Calculated properties

Compound; Symmetry; Case; Theory; Remark; Result; measured
Mg₂O₈V₃; C2/m; -; HSE06; -; atomic volume 10.2 Å³ per atom; -
Ta2W; C2/m; Mo substituting for W, 1 in 12; HSE12s; -; near-Fermi-level density of states (DOS, window half-width ≈ 0.4 eV) 0.821 states/eV per atom; -
copper germanide; Pm-3m; (3 1 1) surface, film 6.6 angstroms in thickness; GAM; doubtful: it includes the strain energy of another functional's geometry; E_surf 1.38 J/m²; -
Ga₃N₂Y₇; P2/m; -; r2SCAN+SOC; -; near-Fermi-level density of states (DOS, window half-width ≈ 0.4 eV) 0.387 states/eV per atom; -
sillimanite (Al2SiO5); Pnma; Au substituting for Al (4-fold site), 1 in 8; PBEsol; -; "theoretical widest gap in the density of states around EF 3.441 eV; theoretical energy separation between the highest filled and lowest empty states 0.367 eV"; undoped Al2SiO5 (Pnma): band gap 9.1 eV (single crystal, XPS valence edge plus core-level electron energy loss onset)
Al₂Ir₄MoW; P4/mmm; -; PET-MAD-S 1.6 (machine-learned potential); -; atomic volume 14.2 Å³ per atom; -
AgAlCo₂; P-6m2; (11-20) surface, film 5.3 angstroms in thickness; HSE06; -; theoretical band gap 0.00 eV; -
Co₃Cu₂Y; P6/mmm; neutral vacant yttrium site (VY), 36-atom supercell; HSE06; -; "near-Fermi-level density of states (DOS, window half-width ≈ 0.4 eV) 0.357 states/eV per atom; spin polarization near the Fermi level -12.51 %; net spin magnetisation per cell 28.17 μB; max. atomic spin moment ms 1.960 μB"; -
C₆FeN₆Sn₂; P-3; 2D sheet, 1-layer-thick film; TM; doubtful; hole effective mass (harmonic mean over directions) 2.898 m_e; -
Al₃CoIrNiZr₃; P3; neutral iridium on the aluminum site (IrAl), 27-atom cell, chemical potentials of the pure elements; r2SCAN+SOC; doubtful: it includes the strain energy of another functional's geometry; ΔEf 0.58 eV; -
IrPdNi2Si2; P4mm; neutral Pd-on-Si antisite (next to 1 Ir, 4 Ni and 4 Pd), 24-atom cell, from the pure elements; HSE06; doubtful: it includes the strain energy of another functional's geometry; ΔEf 4.44 eV; -
Br₆MnV₂; C2/m; -; HSE06; not the ground state; magnetic moment per atom 1.22 μ_B/atom; -
ordered In₀.₅Ga₀.₅As; I-42m; germanium incorporated on the indium sublattice (GeIn) (site 1 of 2), sublattice concentration 1/8; PBEsol; doubtful; substitutional energy 0.83 eV; -
MgCd4O5; I4/m; -; r2SCAN+D3(BJ); doubtful: it includes the strain energy of another functional's geometry; formation energy -1.59 eV/atom; -
GeI₆Mn₂; -; neutral vacant manganese site (VMn) in a sheet, 36-atom cell, chemical potentials of the pure elements; MACE-MPA-0 (machine-learned potential); not the ground state; ΔEf 1.15 eV; -
ZrPd3; I4/mmm; (100) surface, 7.9 Å film; SOGGA; -; E_surf 2.26 J/m²; -
PbFe2HfO6; Amm2; -; HSE06; not the ground state; "theoretical widest gap in the density of states around EF 2.246 eV; theoretical energy separation between the highest filled and lowest empty states 2.246 eV; max. atomic spin moment ms 3.953 μB"; -
Tl3TeO3F3; R3; Zn substituting for Tl (next to 3 F and 3 O), 1 in 9; r2SCAN; -; "net spin magnetisation per cell 1 μB; max. atomic spin moment ms 0.228 μB"; -
In₅MgNi; P4/mmm; neutral vacant nickel site (VNi), 28-atom supercell; PBEsol; -; near-Fermi-level density of states (DOS, window half-width ≈ 0.4 eV) 0.431 states/eV per atom; -
ordered NbW₀.₅Mo₀.₅; F-43m; -; PBEsol; without LO-TO splitting; ω_max(Γ) 257 cm-1; -
orthorhombic Cu2GeSe3; Imm2; Si substituting for Se (next to 2 Cu and 2 Ge), 1 in 15; r2SCAN; -; near-Fermi-level density of states (DOS, window half-width ≈ 0.4 eV) 0.262 states/eV per atom; -
CaMnRuSi2; I-4m2; -; PBEsol; -; magnetic moment per atom 0.46 μ_B/atom; -
Ag₄Au; I4/mmm; (1 0 1) surface, film 8.5 angstroms in thickness; r2SCAN+SOC; doubtful: it includes the strain energy of another functional's geometry; E_surf 1.09 J/m²; -
Fe2AgS3; Cmce; Bi substituting for S (4-fold site), 1 in 12; r2SCAN; -; "near-Fermi-level density of states (DOS, window half-width ≈ 0.4 eV) 0.395 states/eV per atom; spin polarization near the Fermi level -28.57 %; net spin magnetisation per cell 30.75 μB; max. atomic spin moment ms 3.556 μB"; -